Computed values

1. MgMo4B4 (P-4m2): r2SCAN+rVV10 atomic volume 11.3 A^3/atom
2. Sr3InP3 (Pnma): r²SCAN atomic volume 27.8 A^3/atom [experimental value: volume = 27.47 Å³/atom (diffraction)]
3. Co2VSi (Fm-3m): r²SCAN atomic volume 11.2 A^3/atom
4. ScRuP (P-62m): r²SCAN atomic volume 14.9 A^3/atom
5. MoRuP (Pnma): r²SCAN atomic volume 13.5 A^3/atom
6. BaAs4O6Te (P6/mmm): optB86b-vdW atomic volume 17.0 A^3/atom
7. Pb2CrO5 (C2/m): r2SCAN+rVV10 atomic volume 15.7 A^3/atom [experimental value: volume = 15.86 Å³/atom (diffraction)]
8. ThRe2Si2C (P4/mmm): r²SCAN atomic volume 15.4 A^3/atom